Computed values

Formula	Symmetry	Case	Method	Remark	Result	experiment
tetragonal copper silicide (Cu2Si)	P4/nmm, #129	-	PBEsol	-	c-axis resistivity scaling figure of merit (ρ0λ) 8.929 10⁻¹⁶ Ω m²	-
Al4PAs3	P-4m2	+1% biaxial strain in the (001) plane	r2SCAN+D3(BJ)	-	computed minimum direct band gap 1.718 eV	-
orthorhombic intermetallic Zr4RuCu	Cmmm, #65	+1% biaxial strain in (100), no Poisson relaxation	HSE06	without LO-TO splitting	top zone-centre optical mode 229 cm^-1	-
CaZrP2	R-3m	-	PBEsol	-	near-Fermi-level density of states (DOS, window half-width ≈ 0.2 eV) 0.162 states/eV per atom; average electron speed at the Fermi level 6.068 10⁵ m/s; polycrystalline shear modulus in the Voigt-Reuss-Hill approximation 55.80 GPa; Young's modulus E in the Hill approximation 137.9 GPa; elastic constant C11 159.5 GPa; elastic constant C12 42.98 GPa	-
ZrTiHf2O8	C222	-	PBEsol	-	average volume per atom 13.3 Å3/atom	-
Cs2TeS2	Cmc21	-	PBEsol	-	ΔHf -0.88 eV atom⁻¹	-
Zn2SiGeSe6	R3	+1.5% uniaxial strain along [0001]	optPBE-vdW	-	average volume per atom 23.8 Å3/atom	-
SnSi3CGe3	Pm	-	r2SCAN	-	⟨dNN⟩ for Si 2.190 angstrom; ⟨dNN⟩ for Sn 2.240 angstrom	-
triclinic strontium aluminum gallium sulfide (Sr2Al7GaS14)	P1, #1	-	SevenNet-l3i5 (machine-learned potential)	-	average volume per atom 24.8 Å3/atom	-
orthorhombic Ta2NbCN2	Ama2, #40	-	r2SCAN	-	e-ph coupling constant 0.357; conduction-electron mean free path at room temperature 8.241 nm	-
hexagonal tungsten nitride (WN)	P-62m, #189	-	SOGGA	-	average volume per atom 10.7 Å3/atom	WN (P-6m2): volume 10.23 Å³/atom (diffraction)
trigonal MgBeSbH	P3m1, #156	-	PBEsol	-	elastic constant C33 96.76 GPa; elastic constant C44 27.58 GPa; polycrystalline Poisson's ratio ν (Hill average) 0.303; polycrystalline P-wave velocity 4.724 km s⁻¹; shear sound speed (polycrystalline) 2.513 km s⁻¹; Debye temperature from elastic wave velocities 337.7 K	-
monoclinic intermetallic Ti4TaWAl6	C2/m, #12	-	r2SCAN	-	lowest zone-center optical phonon frequency (negative if imaginary) 55.44 cm^-1	-
orthorhombic indium sulfide (InS)	Pnnm, #58	ε_biax = +1% in the (100) plane	r2SCAN+rVV10	-	average volume per atom 23.7 Å3/atom	unstrained InS (Pnnm): volume 23.29 Å³/atom (diffraction)
β-TeO3	-	uniaxially strained by +3% along [0001]	r2SCAN	-	lowest zone-center optical phonon frequency (negative if imaginary) 220.4 cm^-1; lattice thermal conductivity (κxx + κyy + κzz)/3 at room temperature 57.97 W/mK; basal-plane (⊥ c) lattice thermal conductivity at room temperature 48.18 W/mK; κph ∥ c at room temperature 77.55 W/mK; average lattice thermal conductivity of the isotopically pure crystal at room temperature 60.18 W/mK	-
monoclinic InTaO4	-	uniaxially strained by -1% along [010]	r2SCAN	-	computed minimum direct band gap 4.423 eV	-
Ti4S5Te3	P3m1	-	HSE06+D3(BJ)	-	near-Fermi-level density of states (DOS, window half-width ≈ 0.4 eV) 0.310 states/eV per atom	-
wurtzite SiC	-	+2.4% biaxial strain in (11-20), no Poisson relaxation	PBEsol	-	εs 10.9	unstrained SiC (phase not stated): static permittivity 10.03
cubic intermetallic PtPdAl2	Fm-3m, #225	-	LDA	-	average volume per atom 13.9 Å3/atom	-
Mn2OSe	Fdd2	-	HSE06	-	total magnetic moment per atom 0.00 Bohr magnetons per atom	-
SnGe3	P3m1	-3% uniaxial strain along [11-20]	r2SCAN	-	average volume per atom 25.3 Å3/atom	-
B19 TiPt	-	uniaxial ε_[001] = +4.5%, ε⊥ = 0	LAK	-	computed energy gap 0.00 eV	-
VGe2	P6222	-	r2SCAN	-	near-Fermi-level density of states (DOS, window half-width ≈ 0.2 eV) 0.577 states/eV per atom	-
orthorhombic Ta3Ge2Si4	C222, #21	-	PBEsol	-	computed energy gap 0.00 eV	-